{"formula": "In2NiSr6", "sg": "P-62m", "case": "wavelength: 633, thickness: 10", "xc": "PBEsol", "CIE b*": 1, "CIE 1976 a,b chroma": 1, "planar-surface α_s [%]": 39, "luminous transmittance in daylight (10 nm film) [%]": 40, "photon-energy span of the hyperbolic band [eV]": 0.00, "reflectance difference between polarizations at 633 nm [points]": 4}
{"formula": "BeCuO2", "sg": "P4_2/mmc", "case": "bands: r2scan, kelvin: 600", "xc": "r2SCAN+DMFT on the frontier bands at 600 K", "instantaneous local moment √⟨m_z²⟩ from DMFT for the frontier bands [μ_B]": 1}
{"formula": "lithium disilicate", "sg": "Aem2", "xc": "r²SCAN", "ρ_calc [g/cm3]": 2.40, "signed distance to the hull of all other phases (positive above) [meV per atom]": -2, "E_coh [eV atom⁻¹]": 5.80, "measured": "Li2Si2O5 (phase not stated): density = 2.45 g/cm³ (single crystal)"}
{"formula": "AlGaHgGeAs4", "sg": "I-4", "xc": "r²SCAN", "ρ_calc [g/cm3]": 5.80, "signed distance to the hull of all other phases (positive above) [meV per atom]": 36, "E_coh [eV atom⁻¹]": 3.04}
{"formula": "AlLiNaBTe4", "sg": "I-4", "xc": "B3LYP", "average volume per atom [Å³/atom]": 29.4}
{"formula": "WTe5 (023) surface", "sg": "Cmcm", "xc": "r2SCAN+rVV10", "surface energy per unit area [J m⁻²]": 0.19}
{"formula": "TaAlZn2N4", "sg": "Pc", "xc": "HSE06", "computed electronic band gap [eV]": 4.09}
{"formula": "Mg14Sc2N3", "sg": "P-3m1", "xc": "PBEsol", "rigidity modulus [GPa]": 31, "elastic modulus [GPa]": 77}
{"formula": "Al2HfSi", "sg": "I4/mmm", "xc": "r2SCAN, from the Fermi surface", "average plasma frequency [eV]": 5.29}
{"formula": "ZnNa4P2", "sg": "R-3m", "xc": "r²SCAN", "net magnetization [μ_B/atom]": 0.00}
{"formula": "Ta3Ti", "sg": "C2/m", "xc": "r²SCAN", "signed distance to the hull of all other phases (positive above) [meV per atom]": 46, "electronic DOS g(E_F) [per eV per atom]": 1.26}
{"formula": "CaNd3Te4", "sg": "Cmmm", "xc": "r²SCAN", "smallest principal value of ħω_p [eV]": 3.96, "ratio of the two largest principal plasma energies (smaller/larger)": 0.88, "planar-surface α_s [%]": 52, "luminous transmittance in daylight (200 nm film) [%]": 8, "plasmonic figure of merit −ε′/ε″ at 555 nm": 0.00, "optical reflectivity at a wavelength of 555 nm [%]": 9}
{"formula": "NbTiO3N", "sg": "P2_1/c", "xc": "r²SCAN", "average volume per atom [Å³/atom]": 10.3}
{"formula": "MoNbGeSi3 (110) surface", "sg": "P4mm", "xc": "r²SCAN", "workfunction [eV]": 4.12}
{"formula": "Gd2Mn2O7", "sg": "Fd-3m", "case": "(211) surface", "xc": "r²SCAN", "surface energy per unit area [J m⁻²]": 1.78}
{"formula": "GeSb3O6", "sg": "P2_1", "xc": "r2SCAN+rVV10", "net magnetization [μ_B/atom]": 0.00}
{"formula": "thulium disulfide (111) surface", "sg": "P4/nmm", "xc": "r2SCAN+rVV10", "surface energy per unit area [J m⁻²]": 0.74}
{"formula": "rhombohedral silver bismuth selenide", "xc": "HSE06", "average volume per atom [Å³/atom]": 24.9, "measured": "volume = 24.77 Å³/atom (diffraction)"}
{"formula": "Ti4NbC3N2", "sg": "Immm", "xc": "r²SCAN", "computed electronic band gap [eV]": 0.00}
{"formula": "AuLaO2", "sg": "R-3m", "case": "wavelength: 193", "xc": "HSE06", "refractive index n at 193 nm from the HSE06 band structure": 2.04, "birefringence at 193 nm from the HSE06 band structure": 0.737}
{"formula": "gadolinia", "sg": "C2/m", "xc": "r2SCAN, with HSE06's ε∞", "ε_s": 24.6, "measured": "Gd2O3 (phase not stated): static permittivity = 11.4 (293 K, at 0.5 to 1.5 MHz)"}
{"formula": "TaNb6Al", "sg": "Pm-3", "xc": "r²SCAN", "relative spread of the superconducting gap Δ_k across the Fermi surface in r2SCAN [%]": 43, "r2SCAN superconducting coherence length in the clean limit [nm]": 72, "r2SCAN London penetration depth λ_L in the clean limit [nm]": 83, "electron–phonon coupling constant times mean square phonon energy in r2SCAN [meV²]": 208, "logarithmic moment ω_log of the Eliashberg spectral function at the r2SCAN level [meV]": 16.2, "clean-limit depairing current density [MA/cm²]": 20}
{"formula": "Zn4SiO6", "sg": "I-42d", "case": "temperature: 300, bands: hse06, carriers: electrons, doping: 19", "xc": "r2SCAN's bands fitted to HSE06's (without spin-orbit coupling)", "HSE06 bandgap used in the calculation [eV]": 3.79}
{"formula": "TiSiTe", "sg": "I4/mmm", "xc": "optB86b-vdW", "formation energy per atom [eV atom⁻¹]": -0.55}
{"formula": "Pd4CuO5", "sg": "Cccm", "case": "temperature: 300", "xc": "Boltzmann equation in PET-MAD, on a structure that the potential relaxed and DFT didn't", "proportion of lattice thermal conductivity due to interband phonon tunnelling at 300 K (Boltzmann transport, machine-learned interatomic potential) [%]": 1.35, "fraction of the scattering of heat-carrying phonons arising from four-phonon (4ph) processes at 300 K in a Boltzmann transport calculation with a machine learning interatomic potential (MLIP) [%]": 8.7, "MLIP-BTE mean free path Λ_50 at 50% thermal conductivity accumulation at 300 K [nm]": 108.8, "BTE-calculated a-axis lattice thermal conductivity κ_L at T = 300 K using a machine learning potential (MLP) [W/mK]": 40.05, "phononic thermal conductivity κ_ph parallel to the crystallographic b axis at 300 K from the BTE with a machine learning potential (MLP) [W/mK]": 28.89, "c-axis κ_lat at 300 K from Boltzmann transport with a machine-learned force field [W/mK]": 38.57}
{"formula": "ScCuS2", "sg": "P6_3mc", "xc": "r²SCAN", "rigidity modulus [GPa]": 41, "elastic modulus [GPa]": 107}
{"formula": "GeS2", "sg": "P42/nmc", "case": "(001) surface", "xc": "r2SCAN+rVV10", "ionization energy [eV]": 6.28}
{"formula": "ordered Ba0.8Sr0.2O", "sg": "I4/m", "xc": "HSE06", "computed electronic band gap [eV]": 3.47}
{"formula": "Ba2SrTeO6", "sg": "R-3", "xc": "HSE06", "formation energy per atom [eV atom⁻¹]": -2.37}
{"formula": "GaHgDy", "sg": "P6_3mc", "xc": "PBEsol", "remark": "4f moments left out", "net magnetization [μ_B/atom]": 0.00}
{"formula": "Be8BAsSe2S6", "sg": "P3m1", "xc": "r²SCAN", "ε_∞ (r2SCAN)": 5.58}
{"formula": "MnCuLu2O6", "sg": "P2_1/c", "xc": "r2SCAN+U", "formation energy per atom [eV atom⁻¹]": -2.71}